DFT results

formula	space group	case	experiment	method	remark	highest-frequency Γ mode without LO–TO splitting [cm-1]
ZrS2	P63mc, no. 186	+1% strain applied along the [11-20] axis	unstrained ZrS2 (1T trigonal, P-3m1): highest zone-centre phonon = 334 cm⁻¹ (300 K, micro-Raman spectroscopy)	PET-OMat-S+D3(BJ) (machine-learned potential)	without LO-TO splitting	345
Pb2CdSnSe4	R-3m	-	-	LDA	without LO-TO splitting	161
Cd4SnSe5	I4/mmm, no. 139	+2% strain applied along the [110] axis	-	r2SCAN	without LO-TO splitting	168
Ti3Pd5	P4/mmm, no. 123	(110)-plane biaxial strain: +1.6%	-	MEAM (force field)	without LO-TO splitting	253
SrBiBS4	C2/m, no. 12	(100)-plane biaxial strain: -2.4%	-	r2SCAN	without LO-TO splitting	918
SrRhF6	R-3	on the lattice of CaRhF6	-	PBEsol	without LO-TO splitting	598
Sc2NiPd	P4/mmm, no. 123	-	-	HISS	doubtful: differences from other cells or methods may come from unequal k-meshes, smearings or other settings; without LO-TO splitting	280
AlPSSe3	P1, no. 1	-	-	PBEsol	without LO-TO splitting	502
Rb2ZrCl6	R-3, no. 148	(11-20)-plane biaxial strain: +3.6%	-	PET-MAD-S 1.6+D3(BJ) (machine-learned potential)	without LO-TO splitting	326
Ti2RhNi	P4/mmm, no. 123	-	-	HSE06	without LO-TO splitting	330
Ca2MgSe3	P-3m1, no. 164	-	-	PBEsol	without LO-TO splitting	287
H2AlCl5	P1, no. 1	-	-	rVV10	doubtful: this method may have relaxed the cell to another structure than the given one; without LO-TO splitting	2637
K2YInO4	P2/m, no. 10	-	-	r2SCAN+D3(BJ)	without LO-TO splitting	517
FeCu2Ga4	I4/mmm	-2% biaxial strain in the (100) plane	-	HSE06	without LO-TO splitting	320
LiNbO2	R3m, no. 160	-	-	PBEsol	without LO-TO splitting	632
Y2NO	R-3m, no. 166	-	-	HSE06	without LO-TO splitting	462
In4GaN5	R3m	-	-	PBEsol	without LO-TO splitting	650
Re2MoS4Se2	P-6m2, no. 187	-	-	HSE06+D3(BJ)	doubtful; without LO-TO splitting	405
Mn2FeGa	P4/mmm, no. 123	-	-	MACE-MPA-0 (machine-learned potential)	without LO-TO splitting	233
CaZnAl2	R-3m, no. 166	-	-	PBEsol	without LO-TO splitting	281
AgAlS2	P3m1, no. 156	+1% biaxial strain parallel to (10-10), zero out-of-plane strain	-	HSE06	without LO-TO splitting	440
TiCu2Al	F-43m, no. 216	-	-	PBEsol	without LO-TO splitting	352
LaIrAl6	P4/mmm, no. 123	-	-	PBEsol	without LO-TO splitting	429
Ti2CuGe	P4/mmm	+0.5% biaxial strain in the (001) plane	-	HSEsol	without LO-TO splitting	343